| crystal | space group | case | expt. | functional | remark | theoretical largest energy gap near the Fermi level [eV] | theoretical HOMO-LUMO energy gap ΔEHL [eV] |
|---|---|---|---|---|---|---|---|
| TiSiO4 | F-43m | - | - | PBE0 | - | 6.636 | 6.636 |
| WMoSe4 | Pmma | S substituting for Se (next to 2 Mo and 1 W), 1 in 16 | Mo0.5W0.5Se2 (monolayer, P63/mmc): optical gap 1.57 eV (monolayer, 300 K, photoluminescence) | HSE06@PBE | - | 1.220 | 1.220 |
| Si3GeO8 | P1 | neutral O vacancy (site 2 of 8), 24-atom cell | - | HSE06@PBE | - | 5.897 | 5.897 |
| monoclinic P1 S3 Sn1 | Pc, monoclinic | neutral Sn vacancy (9-fold site), 40-atom cell | - | LDA | - | 1.819 | 0.000 |
| rhombohedral In1 N5 Sc2 Y2 | R3m, rhombohedral | neutral Sc-on-Y antisite (site 2 of 2), 30-atom cell | - | PBEsol | - | 0.544 | 0.544 |
| orthorhombic F1 H7 Mg4 | Amm2, orthorhombic | - | - | HSE03 | - | 4.866 | 4.866 |
| monoclinic Al4 N6 Sc1 Y1 | Cm, monoclinic | C atom occupying a N lattice site (next to 2 Al), 8.33% C | - | PBE | - | 1.606 | 0.224 |
| monoclinic Cs2S3 (dicesium trisulfide) | Cc, monoclinic | Se atom occupying a S lattice site (4-fold site), 1 in 18 | - | HSE06@PBE | - | 2.307 | 2.307 |
| tetragonal ordered Ge2.5Si0.5N4 | I-4, tetragonal | - | - | HSE06@PBE | - | 3.751 | 3.751 |
| triclinic ordered Sn0.0625Si0.4375Ge0.5 | P1, triclinic | Sb atom occupying a Si lattice site (site 2 of 7), 1 in 14 | - | PBE | - | 0.249 | 0.000 |
| rhombohedral As1 B1 Ga1 Sb1 | R3m, rhombohedral | neutral Sb-on-Ga antisite, 28-atom cell | - | PBE | - | 0.246 | 0.000 |
| monoclinic Nb1 O8 Ta1 Y2 | C2, monoclinic | - | - | HSE06@PBE | - | 5.644 | 5.644 |
| trigonal C2 Pb1 Si1 | P3m1, trigonal | Ga atom occupying a Si lattice site (site 2 of 3), 1 in 9 | - | PBEsol | - | 0.339 | 0.000 |
| rhombohedral ordered Mg0.5Zn0.5Se | R-3m, rhombohedral | - | - | r2SCAN | - | 0.879 | 0.879 |
| trigonal Mo2 S7 Te1 W2 | P3m1, trigonal | - | - | GFN1-xTB (tight binding) | doubtful: it relaxed to a cell whose proportions differ from the given one's by over 8% | 0.469 | 0.469 |
| ZrNI | R-3m | neutral N vacancy, 24-atom cell | - | HSE06 | - | 1.150 | 0.000 |
| CdZn7S8 | P3m1 | P substituting for S (site 3 of 8), 4.17% P | - | PBE | - | 1.508 | 0.000 |
| monoclinic Al1 Ga1 Na2 O4 | C2/m, monoclinic | - | - | PBE0@PBE | - | 6.280 | 6.280 |
| Hg3Zn2SeTe4 | Cm | - | - | HSE06+D3(BJ) | - | 0.332 | 0.332 |
| GeSiS4 | I-4 | As substituting for S, 1 in 20 | - | PBEsol | - | 0.851 | 0.515 |
| alpha-quartz silicon(IV) oxide | P3_121, trigonal | neutral Li in an interstitial position, 27-atom cell | undoped SiO2 (quartz, P3121): band gap 9.0 eV (approximate) | LAK | - | 6.272 | 0.000 |
| LaTaO4 | Cmc21 | N substituting for O (site 1 of 4), 12.5% N | - | r2SCAN | - | 1.836 | 1.101 |
| orthorhombic La4 O4 Se3 | Amm2, orthorhombic | neutral La vacancy (site 2 of 3), 33-atom cell | undoped La4 O4 Se3 (Amm2): band gap 1.89 eV (diffuse reflectance) | LDA | - | 0.451 | 0.000 |
| trigonal ordered CdS0.5Se0.5 | P3m1, trigonal | Sb atom occupying a Cd lattice site (next to 3 S and 1 Se), 25% Sb | - | r²SCAN+rVV10 | - | 0.337 | 0.000 |